Computed values

Q: What does DFT (r2SCAN) give for O substituting for F (site 1 of 2) in WHg2TlF6 (Immm) (1 in 18)?
A: The lattice constant a is 5.997 Å, the lattice constant b is 7.578 Å, the lattice constant c is 9.553 Å, the mean distance from the doped site to its nearest neighbour is 1.714 Å and the change in volume per atom is -0.174 %.

Task: estimate the DFT (PBEsol) result for the point defect Ag_Cu in stannite-type CZTSe (1 in 8).
Answer: lattice constant a 5.695 Å, lattice constant c 11.38 Å, mean distance from the doped site to its 4 nearest neighbours 2.563 Å and change in volume per atom 1.593 %

Q: What does hybrid DFT (HSE06) give for boron nitride (F-43m)?
A: The lattice constant a is 3.598 Å, the density is 3.539 g/cm³, the mean distance to the nearest neighbour is 1.558 Å and the mean distance from B to its 4 nearest neighbours is 1.558 Å.
As measured, it has a = 3.62 Å (cubic) and a density of 3.45 g/cm³ (cubic (borazon), single crystal).

Q: What does DFT (r2SCAN) give for the point defect Ca_Cr in C15 TiCr2 (1 in 16)?
A: The lattice constant a is 6.918 Å, the mean distance from the doped site to its 6 nearest neighbours is 2.622 Å and the change in volume per atom is 4.195 %.

Q: What does DFT (r2SCAN) give for CaC2N2S2 (C2/c)?
A: The lattice constant a is 9.755 Å, the lattice constant b is 6.403 Å, the lattice constant c is 7.760 Å, the density is 2.141 g/cm³, the mean distance to the nearest neighbour is 1.498 Å and the β of the conventional cell is 90.36 °.
As measured, it has a = 9.617, b = 6.424, c = 7.872 Å (single crystal, single-crystal diffraction, on the paper's own axes).

Task: estimate the DFT (r2SCAN) result for the point defect Hg_Ga in ZrCu2Ga (Fm-3m) (1 in 8).
Answer: lattice constant a 6.201 Å, mean distance from the doped site to its 8 nearest neighbours 2.737 Å and change in volume per atom 1.001 %

Q: What does DFT (r2SCAN) give for La3Zn2Ga (Cmmm)?
A: The lattice constant a is 5.309 Å, the lattice constant b is 15.98 Å, the lattice constant c is 3.770 Å, the density is 6.409 g/cm³, the mean distance to the nearest neighbour is 3.236 Å and the shortest distance between two atoms is 3.230 Å.

Q: What does hybrid DFT (HSE06) give for Rb2NiCl5 (I4mm)?
A: The lattice constant a is 7.194 Å, the lattice constant c is 9.564 Å, the density is 2.730 g/cm³, the mean distance to the nearest neighbour is 2.538 Å and the shortest distance between two atoms is 2.210 Å.

Task: estimate the hybrid DFT (HSE06) result for Fe substituting for Si in Ba2MgSi2O7 (C2/c) (1 in 8).
Answer: lattice constant a 8.463 Å, lattice constant b 10.79 Å, lattice constant c 8.514 Å, mean distance from the doped site to its 4 nearest neighbours 1.770 Å and change in volume per atom 0.977 %

Task: estimate the DFT (r2SCAN) result for Ca substituting for Sr in SrP4 (P-1) (1 in 6).
Answer: lattice constant a 5.321 Å, lattice constant b 6.013 Å, lattice constant c 7.912 Å, mean distance from the doped site to its 6 nearest neighbours 3.029 Å and change in volume per atom -1.486 %

Q: What does DFT (r2SCAN) give for Hf3Pt2PdZnIn2 (Cm)?
A: The lattice constant a is 7.437 Å, the lattice constant b is 12.95 Å and the lattice constant c is 3.434 Å.

Q: What does hybrid DFT (HSE06) give for the point defect Li_Na (11-fold site) in Na3CoO2 (P4_2/mnm) (1 in 24)?
A: The lattice constant a is 9.314 Å, the lattice constant c is 4.626 Å, the mean distance from the doped site to its 2 nearest neighbours is 1.904 Å and the change in volume per atom is -1.018 %.

Task: estimate the hybrid DFT (HSE06) result for K substituting for Cs in Cs2SrF4 (I4/mmm) (1 in 10).
Answer: lattice constant a 4.768 Å, lattice constant c 14.88 Å, mean distance from the doped site to its nearest neighbour 2.692 Å and change in volume per atom -0.885 %

Q: What does DFT (PBEsol) give for Ti3Co5Al2 (P4/mmm)?
A: The lattice constant a is 2.912 Å, the lattice constant c is 14.38 Å, the density is 6.705 g/cm³, the mean distance to the nearest neighbour is 2.504 Å and the shortest distance between two atoms is 2.488 Å.

Task: estimate the DFT (r2SCAN) result for the point defect Ga_Pt (next to 6 Te) in Pt2Te3 (R-3m) (6.25% Ga).
Answer: lattice constant a 4.016 Å, lattice constant c 53.74 Å, mean distance from the doped site to its 6 nearest neighbours 2.793 Å and change in volume per atom 0.922 %

Q: What does DFT (r2SCAN) give for the point defect Sb_W (site 1 of 2) in TaW4N5 (Cm) (1 in 12)?
A: The lattice constant a is 5.194 Å, the lattice constant b is 14.13 Å, the lattice constant c is 3.114 Å and the change in volume per atom is 9.131 %.

Q: What does r2SCAN+D3(BJ) give for the point defect O_Cl (site 2 of 3) in MoSCl3 (P-1) (1 in 24)?
A: The lattice constant a is 6.382 Å, the lattice constant b is 8.881 Å, the lattice constant c is 9.583 Å, the mean distance from the doped site to its 2 nearest neighbours is 1.948 Å and the change in volume per atom is -0.903 %.

Q: What does hybrid DFT (HSE06) give for the point defect Fe_Sc in scandium niobate (C2/m) (1 in 6)?
A: The lattice constant a is 12.79 Å, the lattice constant b is 3.878 Å, the lattice constant c is 6.809 Å, the mean distance from the doped site to its 6 nearest neighbours is 2.051 Å and the change in volume per atom is -1.108 %.

Task: estimate the DFT (r2SCAN) result for In6Ga6PN9As2 (P3m1) (far pair).
Answer: lattice constant a 7.071 Å, lattice constant c 17.67 Å and shortest distance between the two P atoms 5.674 Å

Task: estimate the DFT (r2SCAN) result for the point defect Sr_Ba in BaGa4 (I4/mmm) (1 in 5).
Answer: lattice constant a 4.543 Å, lattice constant c 10.72 Å, mean distance from the doped site to its 16 nearest neighbours 3.473 Å and change in volume per atom -1.202 %

Task: estimate the r2SCAN+rVV10 result for TaWSe4 (P-6m2).
Answer: lattice constant a 3.382 Å and lattice constant c 13.05 Å

Q: What does DFT (r2SCAN) give for CaPtP (Pmc2_1)?
A: The lattice constant a is 4.355 Å, the lattice constant b is 8.324 Å, the lattice constant c is 6.530 Å, the density is 7.468 g/cm³, the mean distance to the nearest neighbour is 2.544 Å and the shortest distance between two atoms is 2.281 Å.

Task: estimate the DFT (r2SCAN) result for the point defect In_Ge (site 1 of 3) in La2Ni3AlGe4 (C222) (1 in 12).
Answer: lattice constant a 5.908 Å, lattice constant b 5.906 Å, lattice constant c 10.27 Å, mean distance from the doped site to its 4 nearest neighbours 2.549 Å and change in volume per atom 1.398 %

Task: estimate the DFT (r2SCAN) result for CaLa2SnN (P4/mmm).
Answer: lattice constant a 5.095 Å and lattice constant c 4.946 Å